Q: What does vdW-DF2 give for YIrH6 in R-3m, #166?
A: The hole mass (harmonic mean over directions) is 0.347 m_e, the shear modulus (Hill average) is 36.58 GPa, the Young's modulus (Hill average) is 94.53 GPa, the elastic constant C11 is 145.8 GPa and the elastic constant C12 is 44.15 GPa.

Q: What does GGA-PBEsol give for RuNiAgAl2 in I4mm, #107 (biaxial ε_∥ = +2.25%, (001) plane)?
A: The resistivity from phonons at 300 K (in the basal plane) is 11.59 μΩ cm, the resistivity from phonons at 300 K (along c) is 15.77 μΩ cm, the electron-phonon coupling constant λ is 0.241 and the electrons' mean free path at 300 K is 10.22 nm.

Task: estimate the r²SCAN result for GaAlSTe2 in Cc.
Answer: formation energy -0.65 eV/atom

Task: estimate the HSE result for CuAgB2Se4 in P-1, #2.
Answer: computed band gap 0.00 eV

Experimentally, Ta3Au (A15, Pm-3n) has a band gap of 0 eV (a metal, no gap).
Q: What does vdW-DF-cx give for Ta3Au in Cmmm, #65?
A: The computed band gap is 0.00 eV.

Experiment gives HgTe (F-43m) at ambient pressure a volume of 34.01 Å³/atom (diffraction).
Q: What does r2SCAN-L give for cubic HgTe in F-43m, #216 (under 1 GPa pressure)?
A: The volume is 35.5 Å³/atom.

Q: What does HSE12+SOC give for ordered In0.6Al0.4P0.6Sb0.4 in R3m, #160 ([11-20], [0001] shear strain component = +1.5%)?
A: The computed smallest direct gap is 0.215 eV, the energy relative to the unstrained cell is 0.575 meV/atom and the shear stress is 0.457 GPa.

Q: What does WC give for ordered In0.5GaAl0.5NP in Pm, #6?
A: The volume is 16.5 Å³/atom.

Q: What does r²SCAN give for KBrCl2 in R-3m, #166 ([1-100], [0001] shear strain component = +3%)?
A: The energy relative to the unstrained cell is -0.040 meV/atom and the shear stress is -0.012 GPa.

Task: estimate the MS2 result for CoAsS in Pmn21, #31.
Answer: computed smallest direct gap 1.252 eV

Q: What does r²SCAN give for LuScAu2O6 in P2/m, #10?
A: The mean distance from the Lu site to its 4 nearest neighbours is 2.126 Å.

Task: estimate the GGA-PBEsol result for Ag3AsSe4 in P-43m, #215.
Answer: lowest optical phonon at the zone centre (negative if imaginary) 19.17 cm⁻¹

In experiments on Mn3Ga (I4/mmm), the saturation moment per atom is 0.25 μB (tetragonal D0_22, approximate value).
Task: estimate the optB88-vdW result for D022-Mn3Ga in I4/mmm.
Answer: net magnetic moment 0.44 μB/atom

Task: estimate the HSE result for Hf3STe5 in P3m1.
Answer: computed band gap 0.00 eV

Task: estimate the r²SCAN result for WRu2Ni in P4/mmm (+2% uniaxial strain along [001]).
Answer: density of states within about 0.2 eV of the Fermi level 0.543 states/eV per atom, mean Fermi velocity 4.881 10⁵ m/s, energy relative to the unstrained cell 3.950 meV/atom and uniaxial stress, positive in tension 4.930 GPa

Q: What does GGA-PBEsol give for CdSnZn2Te4 in I-4, #82 (ε_[001] = +0.75%, uniaxial)?
A: The lowest optical phonon at the zone centre (negative if imaginary) is 24.73 cm⁻¹.